First-principles data

Calculations on Hf2ZnCd in P4/mmm with PET-MAD-S 1.6 (machine-learned potential) (remark: doubtful: it relaxed to a cell whose proportions differ from the given one's by over 8%) yield a mean atomic volume of 19.1 Å³/atom.
With HSE06, we obtain for CrCuSe4 in P2/m a mean atomic volume of 21.3 Å³/atom.
With SevenNet-l3i5 (machine-learned potential), we obtain for Ta6Cr2FeCo3 in Immm a mean atomic volume of 14.5 Å³/atom.
With PET-OMat-S (machine-learned potential), we obtain for CaPdNiP2 in I-4m2 (under uniaxial strain of +2.4% in the [001] direction) a mean atomic volume of 15.8 Å³/atom.
With PET-OMat-S (machine-learned potential), we obtain for CuMoO4-III in P-1 (-1.5% biaxial strain in the (010) plane) (remark: not the ground state) a mean atomic volume of 11.5 Å³/atom. When unstrained CuMoO4 (P-1) is measured, the volume is 11.13 Å³/atom (diffraction).
With r²SCAN, we obtain for NaLiZnO2 in P3m1 a mean atomic volume of 10.7 Å³/atom.
With GGA-PBEsol, we obtain for Sr2Ag3 in Immm a mean atomic volume of 26.2 Å³/atom.
With MACE-MPA-0 (machine-learned potential), we obtain for Si3GeSn2 in P3m1 (-1.5% biaxial strain in the (0001) plane) a mean atomic volume of 25.1 Å³/atom.
With r2SCAN+rVV10, we obtain for Sn2Hg2SeTe3 in R3m a mean atomic volume of 28.1 Å³/atom.
Calculations on RbAgTiF6 in P312 with r²SCAN yield a mean atomic volume of 18.7 Å³/atom.
With vdW-DF3-opt2, we obtain for Sc2HfIr2 in P-3m1 a mean atomic volume of 19.5 Å³/atom.
Calculations on ordered AlAs0.25P0.75 in P3m1 with r2SCAN+D3(BJ) yield a mean atomic volume of 20.9 Å³/atom.
With r²SCAN, we obtain for HgZn3STe3 in Amm2 a mean atomic volume of 27.8 Å³/atom.
Calculations on SrPtO3 in P6_322 with GGA-PBEsol yield a mean atomic volume of 15.2 Å³/atom.
With r2SCAN+rVV10, we obtain for ZrMnCoGe in F-43m (+3% biaxial strain in the (001) plane) a mean atomic volume of 13.9 Å³/atom.
With TM, we obtain for ScTi2Al4 in I4/mmm a mean atomic volume of 17.2 Å³/atom.